Formula; Symmetry; Theory; Remark; Result; experimental value
La2PtGa3; Imm2, No. 44; hybrid DFT (HSE06); -; electronic DOS in a window of about ±0.2 eV centered on the Fermi energy 0.554 states/eV per atom; -
ScTa2Fe3; P4/mmm; DFT (PBEsol); -; atomic volume 14.0 Å^3/atom; -
RbH; P63/mmc, No. 194; DFT (r2SCAN); -; atomic volume 26.6 Å^3/atom; RbH (Fm-3m): volume = 27.35 Å³/atom (298 K, diffraction)
In3GaAsSb3; R3m, No. 160; DFT (LDA); without LO-TO splitting; highest phonon wavenumber at q = 0 (without LO–TO splitting) 215 cm⁻¹; -